Computed values

Task: estimate the r2SCAN meta-GGA result for Mg2Si in No. 62.
Answer: lattice constant a 7.000 Å, lattice constant b 4.194 Å and lattice constant c 7.992 Å

Q: What does GGA-PBEsol give for chalcopyrite AlGaAs2?
A: The volume is 22.8 Å³/atom.

Q: What does GGA-PBEsol give for NbW3Ta in No. 42?
A: The volume is 16.3 Å³/atom.

Task: estimate the r2SCAN meta-GGA result for a neutral cobalt monovacancy (V_{Co}) (site 3 of 4) in Co8NbTa2Ti in No. 25 (24-atom simulation cell, with respect to the elemental phases) (remark: doubtful).
Answer: defect formation energy 2.19 eV

Measurements on SrGa2S4 (orthorhombic, Fddd) find a band gap of 4.4 eV.
Q: What does TASK give for SrGa2S4 in Cccm?
A: The calculated widest gap near the Fermi level is 3.852 eV and the calculated gap between filled and empty levels is 3.852 eV.

Task: estimate the DFT-LDA result for a substitutional chlorine impurity at the selenium site (Cl_{Se}) in a sheet of VSe2 (substitution level 1/24) (remark: doubtful).
Answer: work function 5.67 eV

Task: estimate the WC result for AuPtBaAsSb in No. 129.
Answer: density of states within about 0.4 eV of the Fermi level 0.336 states/eV per atom

Experimentally, GaAgSe2 (I-42d) has a volume of 24.42 Å³/atom (diffraction).
Q: What does PET-MAD-S 1.6 (machine-learned potential) give for GaAgSe2 in No. 115?
A: The volume is 24.8 Å³/atom.

Q: What does GGA-PBEsol give for a substitutional cadmium impurity at the magnesium site (Cd_{Mg}) (7-fold site) in Sn3Mg6Ba2 in No. 157 (substitution level 1/18)?
A: The density of states within about 0.4 eV of the Fermi level is 0.374 states/eV per atom.

Q: What does HISS give for a neutral aluminum monovacancy (V_{Al}) (next to 8 Al and 4 Mo) in Al12Mo2NbTi in No. 139 (32-atom supercell)?
A: The density of states within about 0.4 eV of the Fermi level is 0.172 states/eV per atom.

Q: What does r2SCAN meta-GGA give for IrMgO4(001) in No. 14 (10.0 Å thick film)?
A: The surface energy is 1.39 J/m2.

Task: estimate the HSE06 hybrid DFT result for Pt2Rh4Sc2B(101) in No. 139 (9.2 Å thick film).
Answer: calculated band gap 0.00 eV

Q: What does r2SCAN meta-GGA give for a substitutional zirconium impurity at the scandium site (Zr_{Sc}) (next to 2 As and 3 S) in Sc8As4S3 in No. 12 (substitution level 1/16)?
A: The substitution energy is 0.76 eV.

Q: What does HSE06 hybrid DFT give for a substitutional zinc impurity at the gallium site (Zn_{Ga}) in GaRhV2 in No. 139 (substitution level 1/8)?
A: The density of states within about 0.4 eV of the Fermi level is 0.371 states/eV per atom.

Task: estimate the r2SCAN meta-GGA result for a substitutional cobalt impurity at the copper site (Co_{Cu}) in Cu2LaSb2Se2O4 in No. 139 (substitution level 1/8) (remark: doubtful: it includes the strain energy of another functional's geometry).
Answer: substitution energy -0.12 eV

Q: What does MS2 give for C substituting for N (site 7 of 8) in ZrTa4Nb3N8 in P3m1 (12.5% C)?
A: The density of states within about 0.4 eV of the Fermi level is 0.292 states/eV per atom.